compound & space group & case & observed & functional & remark & result \\
\hline
Cs$_{2}$BiCu$_{3}$F$_{11}$ (cesium bismuth copper fluoride) & Cm & - & - & r2SCAN+U & - & bulk modulus 35 GPa \\
Zn$_{2}$Sn$_{2}$As$_{3}$P & P1 & - & - & r2SCAN+rVV10 & - & volume 24.3 Å³/atom \\
Sr2AlS3 & P2/c & - & - & r2SCAN & - & density 3.14 g/cm³; energy above competing phases 112 meV/atom; cohesive energy 4.59 eV/atom \\
Cd$_{3}$TeO$_{5}$ & P2$_{1}$ & - & - & r2SCAN+rVV10 & - & calculated least direct gap 0.71 eV \\
BaHgSnTe$_{4}$ (barium mercury tin telluride) & I222 & - & - & r2SCAN+rVV10 & - & net moment 0.00 μB/atom \\
Fe-Ni-Ir compound Fe$_{2}$Ni$_{2}$Ir & P4/nmm & - & - & r2SCAN & the magnetic order is undecided & net moment 1.30 μB/atom \\
NaHgAs (sodium mercury arsenide) & Fddd & - & - & G₀W₀@HSE06 with spin-orbit coupling & - & inversion energy by G0W0 (negative if inverted) 2.65 eV; margin of the class by G0W0 2.65 eV; lasting inversion energy by G0W0 2.65 eV \\
SnS3 & P21/m & - & - & HSE06 & - & calculated least direct gap 1.35 eV \\
NiMoO3 & C2 & - & - & r2SCAN+U & - & net moment 0.00 μB/atom \\
TiFeZn2 & F-43m & - & - & r2SCAN & - & density 7.02 g/cm³; energy above competing phases 134 meV/atom; cohesive energy 3.16 eV/atom; states at Fermi level 0.52 per eV per atom \\
lithium aluminium hydride(0 1 0) slab & P2$_{1}$2$_{1}$2 & - & - & r2SCAN & - & ionization energy 6.06 eV \\
ZnPtO$_{2}$ (zinc platinum oxide) & Pm & - & - & r2SCAN & - & volume 12.0 Å³/atom \\
Rb$_{3}$PdO$_{2}$ (rubidium palladium oxide) & P4$_{1}$2$_{1}$2 & gap: HSE06, wavelength: 589, thickness: 500 & - & r2SCAN & - & calculated Kane energy of the transition across the least direct gap 0.00 eV \\
NiAl$_{3}$O$_{5}$ (nickel aluminum oxide) & Pmmm & - & - & r2SCAN+U & - & net moment 0.00 μB/atom \\
Sc-Ni-Al compound ScNi$_{4}$Al$_{3}$ & R$\bar{3}$m & - & - & r2SCAN & - & net moment 0.00 μB/atom \\
manganese(II) sulfide & P6$_{3}$/mmc & - & MnS (Fm-3m): density 4 g/cm³ (green form), cohesive energy 773.7 kJ/mol, or 4.009 eV per atom (298.15 K, atomisation enthalpy at 298 K) & r2SCAN+rVV10 & - & density 4.31 g/cm³; cohesive energy 4.38 eV/atom \\
aluminium phosphate & P2$_{1}$ & - & AlPO4 (P3121): volume 12.86 Å³/atom (diffraction) & r2SCAN & - & volume 15.3 Å³/atom \\
Mg2Zn2SiN4 & P-1 & - & - & r2SCAN & - & calculated least direct gap 2.15 eV \\
Sc-Mn-Co compound Sc$_{2}$Mn$_{3}$Co & C2/m & - & - & r2SCAN & - & density 5.61 g/cm³; energy above competing phases 26 meV/atom; cohesive energy 3.91 eV/atom; states at Fermi level 0.75 per eV per atom \\
Rb7K2Pt2C4I5 & C2/m & light: sun, lifetime: 1, gap: HSE06, bands: semilocal & - & AMSET (on r2SCAN's bands) & - & mobility of electrons in the cell 13.2 cm²/(V s); mobility of holes in the cell 10.5 cm²/(V s) \\
Zr-V-Al compound Zr$_{2}$VAl$_{3}$ & P6$_{3}$/mmc & - & - & PBEsol & - & net moment 0.29 μB/atom \\
Rh-Pt-Sn compound Rh$_{2}$PtSn & Pmmn & - & - & r2SCAN & - & shear modulus 48 GPa; Young's modulus 134 GPa \\
K$_{3}$LiGe$_{4}$ (potassium lithium germanide) & Pnma & - & - & HSE06 & - & calculated band gap 1.59 eV \\
MgIn$_{2}$GeO$_{6}$ & R3 & - & - & r2SCAN+U & - & net moment 0.00 μB/atom \\
BaFe$_{2}$O$_{3}$ (barium iron oxide) & I4$_{1}$/amd & - & - & r2SCAN & - & bulk modulus 97 GPa \\
Th-Hf-Fe compound ThHf$_{2}$Fe$_{9}$ & R$\bar{3}$m & - & - & r2SCAN & - & net moment 1.53 μB/atom \\
CuCr$_{2}$S$_{3}$Br & R$\bar{3}$m & - & - & r2SCAN+rVV10 & - & volume 18.1 Å³/atom \\
FeCo2Pd2Pt & Cmmm & - & - & r2SCAN & - & net moment 1.39 μB/atom \\
silver thiogallate(10$\bar{1}$1) slab & R$\bar{3}$m & - & - & r2SCAN & perhaps lowered by a distortion & surface energy 0.31 J/m2 \\
MgRu$_{2}$Sb (magnesium ruthenium antimonide) & Fm$\bar{3}$m & - & - & r2SCAN+rVV10 & - & energy of formation -0.24 eV/atom \\
Sr12Co4MnGa6IrAs6O18 & C222 & - & - & r2SCAN & - & largest atomic moment 3.06 μB; magnetisation 0.00 T; size of the spin polarisation at Fermi level 0.00 %; lead of parallel spins over the best other order -11 meV per magnetic atom \\
GaGe2Sb & R3m & - & - & HSE06 with spin-orbit coupling & - & band gap by HSE06 with spin-orbit coupling 0.00 eV; inversion energy by HSE06 (negative if inverted) -0.01 eV \\